Simulation summary

WMoSi4 in Cmmm, (010) surface, 11.7 Å film by DFT (PBEsol) => electronic DOS in a window of about ±0.2 eV centered on the Fermi energy 0.439 states/eV per atom
Zr3CN in R3c, neutral O interstitial, 30-atom cell, from the pure elements by DFT-LDA (remark: doubtful: it includes the strain energy of another functional's geometry) => defect formation energy -6.0 eV
α-gallium germanium telluride, two-dimensional crystal, 2L by HSE06 hybrid DFT => CBM depth below vacuum 3.8 eV
SnSe2 in Fd-3m by r2SCAN meta-GGA => atomic volume 27 Å³/atom [experiment: SnSe2 (P-3m1): volume 25.74 Å³/atom (diffraction)]
rhombohedral InZnScO₄ in R3m, (112̄0) slab, thickness t = 8.5 Å by r2SCAN meta-GGA (remark: doubtful: it includes the strain energy of another functional's geometry) => surface energy γ 1.2 J m⁻²
rhombohedral ordered In₀.₅Ga₀.₅S in R3m by PBE+D3(BJ) => directional harmonic mean hole mass ⟨1/m_h*⟩⁻¹ 0.306 m_0, polycrystalline shear modulus in the Voigt-Reuss-Hill approximation 19.49 GPa, Young's modulus E in the Hill approximation 48.41 GPa, c11 89.32 GPa, c12 25.85 GPa
CoNiAl2 in P4/mmm, (110) surface, 6.1 Å film by DFT (PBE) => electronic DOS in a window of about ±0.2 eV centered on the Fermi energy 0.604 states/eV per atom, spin polarisation near the Fermi level -2.85 %, largest local magnetic moment (spin contribution) 0.304 μ_B
Zn2AsBr in R3m, (11-20) surface, 8.1 Å film by WC (remark: doubtful: it includes the strain energy of another functional's geometry) => surface energy γ 0.3 J m⁻²
C49 titanium disilicide in Cmcm, (001) slab, thickness t = 7.2 Å by DFT-LDA (remark: doubtful: it includes the strain energy of another functional's geometry) => surface energy γ 2.0 J m⁻²
trigonal Zn₆S₄SeTe in P3m1, neutral Zn vacancy defect (VZn) (site 3 of 6), periodic cell with 36 atoms by DFT (PBE) => calculated largest eigenvalue gap in the neighborhood of the Fermi level 1.028 eV, calculated energy gap between occupied and unoccupied states 0.000 eV
orthorhombic nickel germanide in Pnma, (001) slab, thickness t = 11.5 Å by PET-OMat-S (machine-learned potential) => surface energy γ 1.2 J m⁻²
Ga2AlP2As in P3m1 by DFT (PBEsol) => electron band mass 0.36 m_0